Mn3As2 (space group C2/m), (010) surface plane, 3.5 Å thick film
functional: MACE-MPA-0 (machine-learned potential)
specific surface energy: 0.98 J/m²

ordered Hf0.5Ti0.5N (space group P-6m2)
functional: GGA-PBEsol
density of states N(E) averaged over approximately E_F ± 0.4 eV: 0.272 states/eV per atom

GaAl2N3 (space group P3m1), Sn substituting for Al (site 2 of 2), 1 in 8
functional: MACE-MPA-0 (machine-learned potential)
energy of substitution: 3.71 eV

In2GaPAs2 (space group Imm2), (010) surface plane, 8.3 Å thick film
functional: GGA-PBEsol
mean nearest-neighbor separation: 2.503 Å
slab thickness d between the centres of the outermost atoms: 6.934 Å
minimum distance between any two atoms: 2.405 Å

D022 NbGa3, point defect Mo(Nb), Mo doping level: 11.1%
functional: GGA-PBEsol
density of states N(E) averaged over approximately E_F ± 0.4 eV: 0.231 states/eV per atom

Al4GeO8 (space group C2/m), (001) surface plane, 22.8 Å thick film
functional: r²SCAN
VBM depth below vacuum: 6.92 eV

PtNiGeSi (space group Pmn21), (100) surface, 8.7 Å film
functional: GGA-PBE
remark: doubtful: it includes the strain energy of another functional's geometry
specific surface energy: 1.39 J/m²

NdLaTe6 (space group Amm2), isolated sheet, number of layers: 1
functional: PBE+D3(BJ)
highest spin moment of any atom: 3.163 Bohr magnetons

TiCu2 (space group Cmcm), (001) surface plane, 10.9 Å thick film
functional: r2SCAN+rVV10
calculated E_gap: 0.00 eV

MnCoPdNi (space group Pmm2)
functional: GGA-PBE
density of states N(E) averaged over approximately E_F ± 0.2 eV: 0.770 states/eV per atom
Fermi velocity averaged over the Fermi surface: 2.933 10⁵ m/s
spin polarization near the Fermi level: -55.71 %
highest spin moment of any atom: 3.478 Bohr magnetons

NiCuAl (space group I4mm)
functional: PET-OMat-S (machine-learned potential)
elastic constant C44: 103.3 GPa
Voigt-Reuss-Hill Poisson ratio ν_VRH: 0.377

ordered InAl0.5Ga0.5MgO4 (space group Pm)
functional: GGA-PBE
mean atomic volume: 11.8 Å³ per atom

gray antimony (Sb)
functional: PET-OMAD-S (machine-learned potential)
mean atomic volume: 29.8 Å³ per atom
measured: volume 29.96 Å³/atom (4 K, diffraction)

ordered Sn0.75Ge0.25O2 (space group Cmmm)
functional: HSE
calculated E_gap: 2.74 eV

cubic aluminium phosphide, (110) surface plane, 5.8 Å thick film
functional: DFT-LDA
conduction band minimum below the vacuum level: 5.31 eV

Na2CuTiS4 (space group P-6m2)
functional: GGA-PBEsol
density of states N(E) averaged over approximately E_F ± 0.4 eV: 0.541 states/eV per atom
isotropic shear modulus μ (Hill approximation): 12.62 GPa
VRH Young's modulus: 34.51 GPa
elastic constant C11: 85.49 GPa
elastic constant C12: 64.72 GPa
elastic constant C13: 23.05 GPa

Cu3Se2 (space group Cm), point defect Te(Se), site fraction 1/12
functional: WC
remark: doubtful: it includes the strain energy of another functional's geometry
energy of substitution: 0.40 eV

carborundum (space group P3m1), point defect B(C) (site 4 of 5), site fraction 1/20
functional: revPBE
remark: doubtful: it includes the strain energy of another functional's geometry
energy of substitution: 1.99 eV

CuNi5O8 (space group F-43m)
functional: GGA-PBEsol
enthalpy of formation: -0.88 eV/atom

ZrTiSi2 (space group Pmn21), (100) surface, 5.6 Å film
functional: GGA-PBEsol
density of states N(E) averaged over approximately E_F ± 0.2 eV: 0.552 states/eV per atom

titanium monocarbide (space group R-3m), neutral point defect V(C), +3% biaxial (111) strain, 32-atom supercell, C-rich conditions
functional: PET-MAD-S 1.6 (machine-learned potential)
defect formation energy: 0.64 eV

ordered Sn0.25Ge0.75S0.25Se0.75 (space group R3m), isolated sheet, 2L
functional: r2SCAN+rVV10
remark: doubtful
work function Φ: 5.66 eV

YRh2Si2 (space group I4/mmm), (100) surface plane, 6.0 Å thick film
functional: DFT-LDA
work function Φ: 4.18 eV

ordered Zr5Al0.5Ga0.5Sn3 (space group P-31m)
functional: PET-MAD-S 1.6 (machine-learned potential)
Zr5AlSn3–Zr5GaSn3 mixing energy (P63/mcm endmembers as reference): 1.203 meV atom⁻¹